First-principles data

anatase titania (I4_1/amd, #141) / DFT (r2SCAN) (remark: doubtful: it includes the strain energy of another functional's geometry) / formation energy: -3.30 eV per atom; vs measured: formation enthalpy -939.7 kJ/mol (anatase, 298 K)
Hf2ZrTiO8 (Pmm2, #25) / DFT (PBEsol) (remark: doubtful: it includes the strain energy of another functional's geometry) / formation energy: -3.57 eV per atom
NbMo (Cmmm, #65) / DFT (PBEsol) / formation energy: -0.08 eV per atom
ZrWSe2Te2 (P2/m, #10) / r²SCAN+rVV10 (remark: doubtful: it includes the strain energy of another functional's geometry) / formation energy: -0.63 eV per atom
Ga4P2AsSb (Amm2, #38) / PBEsol+D3(BJ) / formation energy: -0.21 eV per atom
wurtzite InN (P63mc) / DFT (PBEsol) / formation energy: -0.04 eV per atom; vs measured: formation enthalpy -4.8 kcal/mol (298 K)
WNbO4 (Cmmm, #65) / DFT (PBEsol) / formation energy: -2.29 eV per atom
BaAl2TiO6 (R32, #155) / DFT (r2SCAN) (remark: doubtful: it includes the strain energy of another functional's geometry) / formation energy: -2.96 eV per atom
HfCoSi (F-43m, #216) / r²SCAN+rVV10 (remark: doubtful: it includes the strain energy of another functional's geometry) / formation energy: -0.55 eV per atom
CaGe2 (P6/mmm) / DFT (LDA) (remark: doubtful: it includes the strain energy of another functional's geometry) / formation energy: -0.45 eV per atom
ZrTaV2Co2 (Amm2, #38) / DFT (PBE) / formation energy: -0.22 eV per atom
In7CCl12 (R-3, #148) / PBE+D3(BJ) (remark: doubtful: it includes the strain energy of another functional's geometry) / formation energy: -0.80 eV per atom
AuInSn3 (Cc) / PET-MAD-S 1.6 (machine-learned potential) / formation energy: -0.03 eV per atom
ErEu2Rh2Ge2 (Pbcm) / PBE+U / formation energy: -0.73 eV per atom
Ca2FeNiO6 (P4/mmm, #123) / BLYP (remark: doubtful: it includes the strain energy of another functional's geometry) / formation energy: -1.92 eV per atom
FeCo2Ga (Cmmm, #65) / SevenNet-0 (machine-learned potential) / formation energy: -0.16 eV per atom; vs measured: FeCo2Ga (Fm-3m): formation enthalpy -103 kJ/mol (give or take 0.027, at 298 K, by direct synthesis calorimetry)